{"formula": "lead titanium oxide (PbTiO3)", "sg": "Pm-3m", "case": "on the lattice of PbSnO3", "xc": "PET-MAD-S 1.6 (machine-learned potential)", "remark": "without LO-TO splitting", "top zone-centre optical mode [cm⁻¹]": 407, "expt.": "unstrained PbTiO3 (tetragonal perovskite, P4mm): highest zone-centre phonon 626.8 cm⁻¹ (ceramic, 300 K, unpolarised Raman)"}
{"formula": "Tl4As3", "sg": "R-3m", "xc": "PBEsol", "DOS within ~0.2 eV of E_F [states/eV per atom]": 0.545}
{"formula": "ordered InTe0.5Se0.5", "case": "2D slab, +2% uniaxial strain in its plane, at right angles to a shortest lattice vector, other dimensions held", "xc": "LDA", "remark": "doubtful", "valence band maximum below the vacuum level [eV]": 5.5}
{"formula": "magnesium lanthanum yttrium oxide (MgLaYO4)", "sg": "I4mm", "xc": "TPSS", "remark": "doubtful: it includes the strain energy of another functional's geometry", "heat of formation [eV per atom]": -3.2}
{"formula": "strontium hafnium tantalum oxide (Sr2HfTaO6)", "sg": "P4/mmm", "xc": "PBE", "mean atomic volume [Å³ per atom]": 14}
{"formula": "lead bismuth hafnium oxide (PbBi2HfO6)", "sg": "R3", "case": "on the lattice of PbBi2TiO6", "xc": "LDA", "m_h* (harmonic average over directions) [m0]": 0.797}
{"formula": "In2Ti4SiO", "sg": "P-3m1", "xc": "r2SCAN", "DOS at the Fermi level [states/eV per atom]": 0.751}
{"formula": "niobium molybdenum nitride (Nb3MoN4)", "sg": "Pmm2", "case": "+1.5% uniaxial strain along [010]", "xc": "r2SCAN", "DOS within ~0.2 eV of E_F [states/eV per atom]": 0.274, "strain energy E_s [meV per atom]": 5.219, "uniaxial tensile stress (negative in compression) [GPa]": 10.43}
{"formula": "magnesium calcium oxide (MgCaO2)", "sg": "R-3m", "case": "+1% biaxial strain in the (11-20) plane", "xc": "PBE", "electron effective mass m* [m0]": 0.35}
{"formula": "Mg3Al intermetallic", "sg": "Pm-3m", "xc": "PW91", "DOS within ~0.2 eV of E_F [states/eV per atom]": 0.371, "average Fermi velocity [10⁵ m/s]": 10.93}
{"formula": "barium aluminum tin oxide (BaAl2SnO6)", "sg": "P4/mmm", "case": "at 12 GPa", "xc": "PBEsol", "lattice constant a [Å]": 3.723, "c-axis lattice parameter [Å]": 7.246, "calculated density [g/cc]": 6.714, "average nearest-neighbor distance [Å]": 1.972, "shortest bond length from Sn to its first coordination sphere [Å]": 2.448, "first-shell Sn bond distance (max.) [Å]": 2.632}
{"formula": "ordered TiGa0.25Al0.75", "sg": "Pmmm", "xc": "PBE", "calculated VBM–CBM gap [eV]": 0.0}
{"formula": "hafnium zirconium vanadium sulfide (HfZr2VS8)", "sg": "P3m1", "xc": "PET-OMat-S (machine-learned potential)", "remark": "doubtful: it includes the strain energy of another functional's geometry", "heat of formation [eV per atom]": -1.3}
{"formula": "Ta3Mo5 intermetallic", "sg": "Pmmm", "case": "-1.5% biaxial strain in the (010) plane", "xc": "EAM (force field)", "mean atomic volume [Å³ per atom]": 16}
{"formula": "SbFeO2F2", "sg": "C2/c", "xc": "HSE03", "magnetic moment per atom [μB per atom]": 0.0}
{"formula": "scandium yttrium lutetium oxide (Sc2YLuO6)", "sg": "Pm", "xc": "r2SCAN", "electron effective mass m* [m0]": 0.91}
{"formula": "indium gallium arsenide (In2GaAs3)", "sg": "Imm2", "xc": "LDA", "mean atomic volume [Å³ per atom]": 26}
{"formula": "Sc4YAl2N7", "sg": "R3m", "xc": "PET-OMat-S+D3(BJ) (machine-learned potential)", "Hill-averaged shear modulus G_H [GPa]": 138.1, "Hill-averaged Young's modulus [GPa]": 338.2, "elastic tensor component C11 [GPa]": 390.9, "elastic tensor component C12 [GPa]": 124.9, "elastic tensor component C13 [GPa]": 92.43, "elastic tensor component C33 [GPa]": 441.8}
{"formula": "Mn2Ta Laves phase", "case": "-1.6% biaxial strain in the (0001) plane", "xc": "PBEsol", "mean atomic volume [Å³ per atom]": 12, "expt.": "unstrained Mn2Ta (P63/mmc): volume 13.26 Å³/atom (diffraction)"}
{"formula": "SnGeSi14", "sg": "P-42m", "xc": "GFN1-xTB (tight binding)", "bulk elastic modulus [GPa]": 83}
{"formula": "MoReC2S2", "sg": "P2/m", "xc": "SevenNet-l3i5 (machine-learned potential)", "softest optical mode frequency at q = 0 (negative if unstable) [cm⁻¹]": -174.3}
{"formula": "ordered Sn0.4Ge0.6Te", "sg": "C2/m", "xc": "rev-vdW-DF2", "remark": "without LO-TO splitting", "top zone-centre optical mode [cm⁻¹]": 133}
{"formula": "ZrTi2Zn2Sn2", "sg": "Fmmm", "case": "-3% biaxial strain in the (010) plane, other dimensions held", "xc": "PBE", "strain energy E_s [meV per atom]": 31.04, "mean biaxial stress (tension positive) [GPa]": -9.275}
{"formula": "ScAlN2", "sg": "P3m1", "xc": "GW (G0W0 from PBE)", "calculated E_g^dir [eV]": 4.328}